DFT results

Within r²SCAN, InGa<sub>3</sub>PBi<sub>3</sub> (P3m1) is found to have a volume per atom of 30.5 A^3/atom.
TaNi<sub>6</sub>Si<sub>4</sub> (P-6m2) was studied in vdW-DF3-opt2, where its DOS near E<sub>F</sub> (about ±0.4 eV) equals 0.472 states/eV per atom.
In<sub>3</sub>AlAs<sub>2</sub>Sb<sub>2</sub> (Pmm2) (+2% uniaxial strain along [010]) was studied in GAM, where its lowest Γ-point phonon frequency excluding acoustic modes (imaginary reported as negative) equals 41.69 cm⁻¹.
Within HSE06, HfPbS<sub>3</sub>Te (P3m1) (on the lattice of HfSnS3Te) is found to have a DOS near E<sub>F</sub> (about ±0.2 eV) of 0.406 states/eV per atom.
Within HSE06, B2 TiRh (remark: without LO-TO splitting) is found to have a highest-frequency Γ mode without LO–TO splitting of 185 cm⁻¹.
Within HSE06+D3, SO2Cl2 (Fdd2) (at 2 GPa) (remark: doubtful: it relaxed to a cell whose proportions differ from the given one's by over 8%) is found to have a lowest Γ-point phonon frequency excluding acoustic modes (imaginary reported as negative) of -39.10 cm⁻¹.
HfAl5 (Cmmm) (+1% uniaxial strain along [001]) was studied in r²SCAN, where its largest Hf–ligand distance in the first coordination shell equals 2.927 Å and its strain averaged over the two transverse directions equals -0.388 %.
Mg4NiRh (P2/m) was studied in OFR2, where its volume per atom equals 16.4 A^3/atom.
HfZrN2O (I4mm) was studied in SevenNet-0 (machine-learned potential), where its elastic constant C<sub>44</sub> equals 12.72 GPa, its ν (Hill average) equals 0.403, its longitudinal wave velocity of the polycrystalline aggregate equals 5.381 km/s, its S-wave velocity of the polycrystalline material equals 2.173 km/s and its Debye temperature Θ<sub>D</sub> from the average sound velocity equals 280.3 K.
Within r²SCAN, Ba2Ca2InGa3Al4 (I4mm) is found to have a lowest Γ-point phonon frequency excluding acoustic modes (imaginary reported as negative) of 61.43 cm⁻¹.
TaAu<sub>3</sub> (Pmmn) was studied in rMS-RPBEl, where its DOS near E<sub>F</sub> (about ±0.2 eV) equals 0.326 states/eV per atom.
Within optB86b-vdW, full-Heusler MnFe<sub>2</sub>Si (+2.4% shear strain between [110] and [001]) is found to have a total magnetic moment per atom of 0.75 μ_B/atom. Experiment gives unstrained MnFe2Si (Fm-3m) a saturation moment per atom of 0.525 μB (magnetization).
Within r²SCAN, SrLaNO (R3m) is found to have a volume per atom of 18.1 A^3/atom.
Cu<sub>2</sub>Ge (P-62m) was studied in GGA-PBEsol, where its formation energy equals 0.05 eV/atom.
Within r²SCAN, Na<sub>3</sub>CrH<sub>6</sub> (R-3) (remark: doubtful) is found to have a lowest Γ-point phonon frequency excluding acoustic modes (imaginary reported as negative) of 80.94 cm⁻¹.
Within HSE06, ZrAuZn2 (Fm-3m) is found to have a calculated E<sub>gap</sub> of 0.00 eV.